Comparing methods with experiment: lattice constant a

### YAgSn (P63mc)
| source | value | notes |
|---|---|---|
| DFT (PBEsol) | 4.666 Å | calculated |
| r2SCAN meta-GGA | 4.706 Å | calculated |
| lab | 4.683 Å | polycrystal, X-ray diffraction |

### NaBS2 (R-3c)
| source | value | notes |
|---|---|---|
| r2SCAN meta-GGA | 15.1 Å | calculated |
| HSE06 hybrid DFT | 15.17 Å | calculated |
| lab | 15.118 Å | diffraction |

### BeZrSi (P63/mmc)
| source | value | notes |
|---|---|---|
| r2SCAN meta-GGA | 3.727 Å | calculated |
| DFT (PBEsol) | 3.715 Å | calculated |
| lab | 3.722 Å | B8_2 |
| lab | 3.71 Å | filled NiAs type, X-ray diffraction |

### YbPdCu4 (F-43m)
| source | value | notes |
|---|---|---|
| r2SCAN meta-GGA | 6.989 Å | calculated |
| lab | 7.04 Å | polycrystal, X-ray powder diffraction |